Simulation summary

Compound & Space group & System & experiment & Theory & Calculated lowest direct band-gap energy E_dir [eV] \\
\hline
1T-HfSe2 & P-3m1 & sheet, 2 layers & bulk HfSe2 (1T, P-3m1): smallest direct gap = 2.02 eV (reflectivity) & r2SCAN+rVV10 & 1.738 \\
Cs2SiF6 & Fm-3m & (110) surface, 6.3 Å film & - & HSE06@PBE & 8.409 \\